Simulation summary

Q: What does rev-vdW-DF2 give for TiSe (P63/mmc) (+1.2% biaxial strain in the (0001) plane)?
A: The average volume per atom is 17 A^3/atom.
In the lab, unstrained TiSe (P63/mmc) shows a volume of 17.06 Å³/atom (diffraction).

Task: estimate the PET-OMat-S (machine-learned potential) result for Ruddlesden–Popper K2NiF4 (+2.4% biaxial strain in the (001) plane).
Answer: average volume per atom 16 A^3/atom
Measurements on unstrained K2NiF4 (I4/mmm) find a volume of 15.06 Å³/atom (diffraction).

Task: estimate the DFT-r2SCAN result for Cu2ZnSnSSe3 (Cm) (+3% biaxial strain in the (001) plane).
Answer: average volume per atom 23 A^3/atom

Task: estimate the SevenNet-l3i5 (machine-learned potential) result for LiBaAs (lithium barium arsenide) (P-6m2) (-1.2% biaxial strain in the (0001) plane).
Answer: average volume per atom 27 A^3/atom

Q: What does DFT-PBEsol give for CaAl2ZrO6 (P4/mmm)?
A: The average volume per atom is 10 A^3/atom.

Q: What does DFT-PBEsol give for HfNiSi (F-43m) (at 4 GPa)?
A: The average volume per atom is 15 A^3/atom.

Task: estimate the EAM (force field) result for Ru (Im-3m).
Answer: average volume per atom 13 A^3/atom
Measurements on Ru (P63/mmc) find a volume of 13.55 Å³/atom (diffraction).

Q: What does DFT-PBE give for Pt3NiSi4 (platinum nickel silicide) (Pm) (-1% biaxial strain in the (010) plane)?
A: The average volume per atom is 14 A^3/atom.

Q: What does DFT-PBE give for ordered Nb0.25Ta0.75P (Pm) (-1.2% uniaxial strain along [100])?
A: The average volume per atom is 16 A^3/atom.

Task: estimate the DFT-r2SCAN result for HfPt2NiSi4 (hafnium platinum nickel silicide) (Pm).
Answer: average volume per atom 15 A^3/atom

Task: estimate the DFT-r2SCAN result for the Ba-Hg compound BaHg3 (Pm-3m).
Answer: average volume per atom 31 A^3/atom

Q: What does DFT-PBEsol give for MgZn3O4 (Pmm2) (-0.8% uniaxial strain along [100])?
A: The average volume per atom is 12 A^3/atom.